Computed values

Al4AsP3 (space group P-43m) | DFT-PBEsol | volume per atom: 21.0 A^3/atom
B2 MgAg (space group Pm-3m) | WC | volume per atom: 17.8 A^3/atom [experiment: volume = 16.85 Å³/atom (diffraction)]
antiperovskite Sc3InN (space group Pm-3m) | PET-MAD-S 1.6 (machine-learned potential) | volume per atom: 17.7 A^3/atom [experiment: volume = 17.60 Å³/atom (diffraction)]
ZnGeN2 (space group R-3m), -2.4% (0001) biaxial strain | DFT-PBE | volume per atom: 9.6 A^3/atom [experiment: unstrained ZnGeN2 (Pna21): volume = 11.40 Å³/atom (diffraction)]